Simulation summary

Sc2Ir2B (Pmmm) | r²SCAN | V/N 15 Å³/atom
hexagonal Zn4Ta2N (#174) | r²SCAN | V/N 14 Å³/atom
rhombohedral Sn2NaAs2 (#166) | rev-vdW-DF2 | V/N 26 Å³/atom; vs lab value: volume 25.55 Å³/atom (diffraction)
monoclinic Rh2SiSe5 (#8) | r²SCAN+rVV10 | V/N 21 Å³/atom
MoP (P-6m2) | r²SCAN | V/N 14 Å³/atom; vs lab value: volume 14.35 Å³/atom (diffraction)
In2SnO5 (Pbcn) | r²SCAN+rVV10 | V/N 13 Å³/atom
Ni2Sc2Te5 (C2/m) | r²SCAN+rVV10 | V/N 26 Å³/atom
monoclinic MgCu2SiTe4 (#5) | r²SCAN+rVV10 | V/N 27 Å³/atom